DFT results

Compound	Symmetry	System	Method	Volume [Å^3/atom]	measured
Cr3FeSi4	#146	(0001) in-plane biaxial strain of +2.4%	MACE-MPA-0 (machine-learned potential)	13	-
InTe	#12	-	DFT (LDA)	30	InTe (Fm-3m): volume = 29.22 Å³/atom (diffraction)